DFT results

HfSnO3 [R3m, rhombohedral], under biaxial strain of -3% in the (0001) plane | GGA-PBEsol | static dielectric constant 27.0
HgSbP [Cm, monoclinic] | rVV10 (remark: doubtful: it relaxed to a cell whose proportions differ from the given one's by over 8%) | formation energy per atom 0.11 eV atom⁻¹
cubic MoBaO3, -0.5% [001] uniaxial strain | LDA (VWN) | near-Fermi-level density of states (DOS, window half-width ≈ 0.2 eV) 0.378 states/eV per atom
BiCdBaBr [R-3m, rhombohedral] | optB88-vdW | volume 36.2 Å³/atom
Sn2Pb2Se2TeS [Cm, monoclinic], -0.8% [010] uniaxial strain | GGA-PBEsol | total energy per atom referenced to zero strain 0.317 meV/atom | uniaxial tensile stress (negative in compression) -0.456 GPa
Sn3Se4TeS [Cm, monoclinic] | optB88-vdW | formation energy per atom -0.31 eV atom⁻¹
Mg5Sr [P6/mmm, hexagonal] | HSE | calculated band gap 0.00 eV
CsKLi2S2 [P4mm], on the lattice of CsKLi2Se2 | DD-RSH-CAM | calculated band gap 4.10 eV
Zr4W4Al3Ga [Amm2] | PET-OMAD-S (machine-learned potential) | volume 17.9 Å³/atom
SnGa2CdO6 [P-3m1, trigonal] | TASK | calculated smallest valence-to-conduction band gap at the same k-point 0.506 eV
RbCsAu4P2 [I-4m2] | r²SCAN | lowest ω_opt(Γ) (< 0 if imaginary) 22.84 cm⁻¹ | mean electronic dielectric constant ε_∞ 7.936 | directionally averaged long-wavelength refractive index 2.817
wurtzite MgTe [P63mc, hexagonal] | r²SCAN | total energy per atom referenced to the zinc-blende (B3) structure -0.83 meV/atom
CdZn7Se2Te6 [Pmm2] | GGA-PBEsol (remark: without LO-TO splitting) | maximum zone-center phonon frequency (no LO-TO splitting) 205 cm⁻¹
Ga3AlO4F4 [P-6m2, hexagonal] | HSE | elastic constant C33 420.4 GPa | elastic constant C44 55.19 GPa | ν (Hill average) 0.314 | longitudinal acoustic velocity (polycrystalline average) 7.601 km s⁻¹ | transverse elastic wave velocity in the polycrystal 3.956 km s⁻¹ | θ_D from the mean sound velocity 586.5 K
B2 AlRu [Pm-3m, cubic], under biaxial strain of +1% in the (110) plane | r²SCAN-L | volume 13.6 Å³/atom [measured: unstrained AlRu (Pm-3m): volume 13.39 Å³/atom (diffraction)]
GaAgSiSe4 [I-4, tetragonal] | GGA-PBEsol | calculated smallest valence-to-conduction band gap at the same k-point 1.659 eV
Al2ScF9 [P-3m1, trigonal] | G0W0+BSE | E_B of the lowest-lying direct exciton 3.222 eV | optical gap (lowest bright exciton) 10.19 eV
AlGaInP3 [Cmc21, orthorhombic] | r²SCAN | volume 22.1 Å³/atom
Y3SbBi2 [P-3m1, trigonal] | GGA-PBEsol | lowest ω_opt(Γ) (< 0 if imaginary) 71.66 cm⁻¹
MgLuNO [P4/mmm, tetragonal], at the lattice parameters of LuFeNO | HSE | calculated band gap 2.25 eV
Co3VSi4 [R3, rhombohedral] | r²SCAN | formation energy per atom -0.35 eV atom⁻¹
PtTe2 [Fd-3m, cubic] | GGA-PBEsol | volume 28.5 Å³/atom [measured: PtTe2 (P-3m1): volume 24.43 Å³/atom (diffraction)]
Na3SbS2Se2 [Fmm2, orthorhombic] | r²SCAN | formation energy per atom -0.92 eV atom⁻¹
Y2VAu3 [R-3m] | GGA-PBEsol | transverse elastic wave velocity in the polycrystal 1.797 km s⁻¹ | θ_D from the mean sound velocity 221.8 K